First-principles data

[r2SCAN+U] orthorhombic PbCdCoO4 (space group Imma, no. 74): atomic volume = 14 Å3/atom
[DFT (r2SCAN)] Hf2MoSn (space group P4/mmm): atomic volume = 20 Å3/atom
[DFT (r2SCAN)] tetragonal CaYPd2 (space group P4/mmm, no. 123): atomic volume = 22 Å3/atom
[r2SCAN+rVV10] orthorhombic C8H5NO4 (space group Pna2_1, no. 33): atomic volume = 10 Å3/atom
[r2SCAN+rVV10] rhombohedral AgReBr6 (space group R-3, no. 148): atomic volume = 27 Å3/atom
[r2SCAN+rVV10] C14H8S4 (space group P-1): atomic volume = 12 Å3/atom
[DFT (r2SCAN)] orthorhombic RbKFe4S6 (space group Amm2, no. 38): atomic volume = 24 Å3/atom
[DFT (r2SCAN)] orthorhombic Ce3Sn5 (space group Cmcm, no. 63): atomic volume = 28 Å3/atom
[r2SCAN+U] KFeIrO6 (space group C2): atomic volume = 15 Å3/atom
[DFT (r2SCAN)] orthorhombic BaPd4Pt (space group Cmmm, no. 65): atomic volume = 19 Å3/atom
[DFT (r2SCAN)] cubic Fe3Ga (space group Pm-3n, no. 223): atomic volume = 12 Å3/atom [observed: Fe3Ga (Pm-3m): volume = 12.45 Å³/atom (diffraction)]
[DFT (r2SCAN)] rhombohedral Li2SrCu2Sb2 (space group R-3m, no. 166): atomic volume = 21 Å3/atom